According to DFT-r2SCAN, TiCoCu (I4mm) has a lattice constant a of 3.067 Å, a lattice constant c of 8.132 Å, a density of 7.395 g/cm³, a mean distance to the nearest neighbour of 2.527 Å, a shortest distance from Cu to its first shell of neighbours of 2.556 Å and a longest distance from Cu to its first shell of neighbours of 2.714 Å.
According to DFT-HSE06, Ag$_2$CdSiS$_3$Te (Cm) has a lattice constant a of 8.254 Å, a lattice constant b of 7.975 Å, a lattice constant c of 7.163 Å, a density of 4.919 g/cm³, a mean distance to the nearest neighbour of 2.344 Å and a β of the conventional cell of 123.8 °.
According to DFT-r2SCAN, PdNi$_2$AuIn$_2$ (Cmmm) has a lattice constant a of 5.491 Å, a lattice constant b of 8.897 Å, a lattice constant c of 4.359 Å, a density of 10.14 g/cm³ and a mean distance to the nearest neighbour of 2.618 Å.
At the DFT-r2SCAN level, Ni3AgCuGa3 (Pmm2) (at 4 GPa) shows a lattice constant a of 2.708 Å, a lattice constant b of 7.299 Å, a lattice constant c of 5.122 Å, a density of 9.131 g/cm³, a mean distance to the nearest neighbour of 2.441 Å and a shortest distance from Cu to its first shell of neighbours of 2.504 Å.
Experiment gives SrO (cubic, Fm-3m) at ambient pressure a density of 5.1 g/cm³ (298 K). According to DFT-HSE06, CsCl-type SrO (at 15 GPa) has a lattice constant a of 2.991 Å, a density of 6.433 g/cm³, a mean distance to the nearest neighbour of 2.590 Å, a shortest distance from Sr to its first shell of neighbours of 2.590 Å, a longest distance from Sr to its first shell of neighbours of 2.590 Å and a change in volume of -10.90 %.
According to DFT-r2SCAN, ScNb2O6 (P21/c) has a lattice constant a of 7.885 Å, a lattice constant b of 4.774 Å, a lattice constant c of 5.697 Å, a density of 5.072 g/cm³, a mean distance to the nearest neighbour of 1.985 Å and a β of the conventional cell of 93.92 °.
Experimentally, BaTiO3 (Pm-3m) has a = 4 Å (cubic perovskite) and a density of 6.02 g/cm³ (cubic). At the DFT-r2SCAN level, cubic perovskite BaTiO$_3$ shows a lattice constant a of 3.994 Å, a density of 6.078 g/cm³ and a mean distance to the nearest neighbour of 2.162 Å.
According to r2SCAN+D3(BJ), AsPTe$_3$ (C2/m) has a lattice constant a of 19.93 Å, a lattice constant b of 3.967 Å, a lattice constant c of 6.899 Å, a density of 5.992 g/cm³, a mean distance to the nearest neighbour of 2.774 Å and a β of the conventional cell of 96.67 °.
At the DFT-r2SCAN level, Zr$_3$IrCoNiAl$_3$ (P$\bar{6}$) (+2.4% biaxial strain in the (0001) plane) shows a lattice constant a of 7.173 Å, a lattice constant c of 3.308 Å, a density of 7.484 g/cm³, a mean distance to the nearest neighbour of 2.574 Å, a shortest distance from Zr to its first shell of neighbours of 2.671 Å and a longest distance from Zr to its first shell of neighbours of 3.067 Å.
At the DFT-PBEsol level, V$_4$IrNi$_3$ (R$\bar{3}$m) shows a lattice constant a of 4.107 Å, a lattice constant c of 20.14 Å, a density of 9.688 g/cm³, a mean distance to the nearest neighbour of 2.390 Å, a shortest distance from Ir to its first shell of neighbours of 2.611 Å and a longest distance from Ir to its first shell of neighbours of 2.729 Å.
Experimentally, MgO (periclase, Fm-3m) at ambient pressure has a density of 3.58 g/cm³ (298 K). At the DFT-HSE06 level, MgO (Pm$\bar{3}$m) (at 16 GPa) shows a lattice constant a of 2.546 Å, a density of 4.053 g/cm³, a mean distance to the nearest neighbour of 2.205 Å, a shortest distance from Mg to its first shell of neighbours of 2.205 Å, a longest distance from Mg to its first shell of neighbours of 2.205 Å and a change in volume of -8.110 %.
According to DFT-r2SCAN, V$_5$Ru$_3$ (P4/mmm) (+2.25% biaxial strain in the (001) plane) has a lattice constant a of 3.031 Å, a lattice constant c of 11.85 Å, a density of 8.512 g/cm³, a mean distance to the nearest neighbour of 2.595 Å, a shortest distance from Ru to its first shell of neighbours of 2.608 Å and a longest distance from Ru to its first shell of neighbours of 2.618 Å.
As measured, C26H12Br4FeO2S12 (C2/c) has a = 39.69, b = 7.01, c = 13.14 Å (296.1 K, X-ray diffraction, on the paper's own axes). At the r2SCAN+D3(BJ) level, C26H12Br4FeO2S12 (C2/c) (-2% biaxial strain in the (001) plane) shows a lattice constant a of 38.78 Å, a lattice constant b of 6.772 Å, a lattice constant c of 13.21 Å, a density of 2.199 g/cm³, a mean distance to the nearest neighbour of 1.402 Å and a shortest distance from H to its first shell of neighbours of 1.078 Å.
According to DFT-r2SCAN, ordered Ga$_{0.5}$Al$_{0.5}$P$_{0.625}$As$_{0.375}$ (Pmm2) (at 8 GPa) has a lattice constant a of 3.818 Å, a lattice constant b of 7.637 Å, a lattice constant c of 10.76 Å, a density of 4.056 g/cm³, a mean distance to the nearest neighbour of 2.322 Å and a shortest distance from As to its first shell of neighbours of 2.369 Å.
In experiments on WC (hexagonal, P-6m2), the density is 15.6 g/cm³. At the DFT-r2SCAN level, WC (P4/nmm) shows a lattice constant a of 3.033 Å, a lattice constant c of 4.558 Å, a density of 15.51 g/cm³, a mean distance to the nearest neighbour of 2.167 Å and a shortest distance from W to another atom of 2.167 Å.
According to DFT-PBEsol, YFeIn (C2/m) (at 2 GPa) has a lattice constant a of 12.81 Å, a lattice constant b of 3.787 Å, a lattice constant c of 5.056 Å, a density of 7.223 g/cm³, a mean distance to the nearest neighbour of 2.497 Å and a shortest distance from In to its first shell of neighbours of 2.664 Å.
According to DFT-r2SCAN, CaCu$_2$O$_3$ (Cmmm) has a lattice constant a of 3.879 Å, a lattice constant b of 11.35 Å, a lattice constant c of 3.227 Å, a density of 5.032 g/cm³ and a mean distance to the nearest neighbour of 1.990 Å.
At the r2SCAN+D3(BJ) level, TaPt3Se8 (C2/m) (at 2 GPa) shows a lattice constant a of 22.52 Å, a lattice constant b of 3.664 Å, a lattice constant c of 6.356 Å, a density of 9.226 g/cm³, a mean distance to the nearest neighbour of 2.520 Å and a shortest distance from Se to its first shell of neighbours of 2.488 Å.
According to DFT-r2SCAN, ScPt2Ga7 (I4/mmm) has a lattice constant a of 4.207 Å, a lattice constant c of 19.54 Å, a density of 8.866 g/cm³, a mean distance to the nearest neighbour of 2.604 Å, a shortest distance from Pt to its first shell of neighbours of 2.510 Å and a longest distance from Pt to its first shell of neighbours of 2.611 Å.
According to DFT-r2SCAN, Pb$_2$BiTaO$_6$ (P4/mmm) (at 2 GPa) has a lattice constant a of 4.214 Å, a lattice constant c of 8.460 Å, a density of 9.951 g/cm³, a mean distance to the nearest neighbour of 2.221 Å, a shortest distance from Bi to its first shell of neighbours of 2.107 Å and a longest distance from Bi to its first shell of neighbours of 2.306 Å.
Measurements on C12H4Cl4S4 (P21/c) find a = 4.289, b = 13.968, c = 11.991 Å (single crystal, 123.1 K, single-crystal X-ray diffraction, on the paper's own axes). At the r2SCAN+D3(BJ) level, C$_{12}$H$_4$Cl$_4$S$_4$ (P2$_1$/c) (at 4 GPa) shows a lattice constant a of 3.706 Å, a lattice constant b of 13.43 Å, a lattice constant c of 11.94 Å, a density of 2.340 g/cm³, a mean distance to the nearest neighbour of 1.403 Å and a shortest distance from C to its first shell of neighbours of 1.077 Å.
According to DFT-PBEsol, Co$_4$Zn (I4/m) (spins parallel) has a lattice constant a of 5.540 Å, a lattice constant c of 3.518 Å, a density of 9.261 g/cm³ and a mean distance to the nearest neighbour of 2.428 Å.
When Cu2OCl2 (Fddd) is measured, a = 7.448, b = 9.599, c = 9.689 Å (293 K, diffraction, on the paper's own axes). At the DFT-PBEsol level, melanothallite (Cu$_2$OCl$_2$) (remark: doubtful) shows a lattice constant a of 7.491 Å and a lattice constant b of 9.623 Å.
At the DFT-r2SCAN level, Ba4Ca2SnGeTe8 (C2/m) shows a lattice constant a of 16.39 Å, a lattice constant b of 9.436 Å, a lattice constant c of 9.483 Å, a density of 5.109 g/cm³, a mean distance to the nearest neighbour of 3.266 Å and a β of the conventional cell of 125.3 °.